Calculated properties

## AuNi2Zn (space group I-4m2), on the lattice of AuCu2Zn
GGA-PBEsol results
minimum optical phonon frequency ω<sub>min</sub> at the Γ point (imaginary modes negative): 107.5 1/cm

## SnC<sub>2</sub>N<sub>2</sub>O<sub>2</sub> (space group P-1)
r2SCAN+rVV10 results
remark: doubtful
electron effective mass: 1.84 m₀

## TiLa<sub>2</sub>MgO<sub>6</sub> (space group C2/m)
r²SCAN results
shortest Ti–neighbor distance in the first coordination shell: 1.954 Å
d<sub>max</sub> from Ti to its first coordination shell: 1.962 Å

## Cu2SiS3 (space group Imm2)
optB88-vdW results
remark: doubtful: the gap is so narrow that the bands may be crossed or inverted
calculated electronic band gap: 0.10 eV
expt.: Cu2SiS3 (Cc): band gap = 2.56 eV (powder)

## Pt<sub>2</sub>YCa (space group P4/mmm)
PET-MAD-S 1.6 (machine-learned potential) results
isotropic shear modulus μ (Hill approximation): 35.08 GPa
VRH Young's modulus: 90.73 GPa
elastic stiffness c11: 121.5 GPa
elastic stiffness c12: 54.87 GPa
elastic stiffness c13: 47.24 GPa
elastic stiffness c33: 116.7 GPa

## PbNa<sub>2</sub>GeSe<sub>4</sub> (space group Cm), ε<sub>biax</sub> = +0.75% in the (010) plane
SevenNet-l3i5 (machine-learned potential) results
volume per atom: 26.8 Å^3/atom

## W<sub>2</sub>Ge<sub>3</sub> (space group I4/mmm)
r²SCAN results
volume per atom: 15.1 Å^3/atom

## NiIrMnV (space group Pmmm)
r2SCAN+rVV10 results
remark: doubtful
formation energy: -0.40 eV atom⁻¹